nitrogen (P-1, no. 2)
functional: HSE06+D3
calculated band gap: 9.1 eV
observed: N2 (Pa-3): optical gap = 8.5 eV (film, 6 K, VUV absorption)

Ag2SrSiS4 (I222, no. 23)
functional: DFT (r2SCAN)
calculated minimum direct band gap: 1.556 eV

Ir4S3OCl4 (P3m1, no. 156)
functional: hybrid DFT (HSE06)
remark: doubtful: it includes the strain energy of another functional's geometry
formation energy from the elements: -0.5 eV per atom

YGaF6 (Fm-3m)
functional: HSE06+BSE
Eb (lowest direct exciton): 2.205 eV
spectral position of the lowest-energy bright exciton: 7.417 eV
RI at 589 nm (incl. excitons): 1.487

RhAlI6 (C2)
functional: rVV10
V/N: 34 Å³ per atom

ordered MnS0.25Se0.25Te0.5 (R3m, no. 160)
functional: DFT (r2SCAN)
magnetization M: 2.5 Bohr magnetons per atom

SrHfO3 (Cmcm), +3% biaxial strain in the (001) plane
functional: DFT (r2SCAN)
E_strain: 21.89 meV per atom
mean in-plane stress σ∥ (positive = tensile): 8.280 GPa

ordered In0.5Ga0.5Sb (Cm, no. 8)
functional: DFT (r2SCAN)
ρ_calc: 5.565 g/cc
average nearest-neighbor distance: 2.703 angstrom
a-axis length: 16.70 angstrom
lattice constant b: 4.465 angstrom
unit-cell parameter c: 10.69 angstrom
∠(a, c) of the conventional cell: 105.8 degrees

BaSi6N8O (Imm2, no. 44)
functional: B3LYP
calculated minimum direct band gap: 6.175 eV

CuAg2Nb (P4/mmm, no. 123), using the NbRu2Cu cell parameters
functional: DFT (r2SCAN)
magnetization M: 0.6 Bohr magnetons per atom

CsRb2KH4 (P4/mmm), -4.5% biaxial strain in the (001) plane
functional: revTPSS
E_strain: 12.70 meV per atom
mean in-plane stress σ∥ (positive = tensile): -1.720 GPa

Nb2AlSb3 (P-4m2)
functional: PBEsol+DMFT
max. long-lived d moment (PM state): 0.078 Bohr magnetons
largest equal-time local magnetic moment of any d shell: 1.731 Bohr magnetons
mass enhancement m*/m: 1.083